DFT results

The (001) face of beta-FeB (6.0 Å film) was studied in LDA, where its net spin moment equals 0.93 Bohr magnetons per atom.
Within optB86b-vdW, face-centered cubic Ir is found to have a DOS within ~0.2 eV of EF of 0.921 states/eV per atom and a Fermi velocity averaged over the Fermi surface of 7.859 10⁵ m/s.
GaAl₅Sb₅As in Pm was studied in SevenNet-l3i5 (machine-learned potential), where its bulk modulus equals 48 GPa.
Within LDA, Ca₂N in R3̄m is found to have an atomic volume of 22.6 Å3/atom. In experiments on Ca2N (R-3m), the volume is 24.02 Å³/atom (298 K, diffraction).
CeCu2Ge2 in I4/mmm was studied in GGA-PBEsol (remark: doubtful), where its DOS within ~0.2 eV of EF equals 1.204 states/eV per atom and its spin polarisation in the vicinity of the Fermi level equals 64.22 %.
The (100) face of PdNiGe₂ in Pmn2₁ (7.0 Å film) was studied in RPBE (remark: doubtful: it includes the strain energy of another functional's geometry), where its E_surf equals 1.04 J m-2.
Within GGA-PBEsol, a neutral Si vacancy (site 6 of 6) in Ge3Si3C in Cm (28-atom cell) is found to have a mean outward NN displacement Δr around the defect of -0.377 Å and a maximum atomic displacement in the host lattice of 0.664 Å.
The (112̄0) face of Hg₂Zn₃S₄Se in R3m (7.9 Å film) was studied in PBE+D3(BJ), where its ionization energy equals 5.91 eV.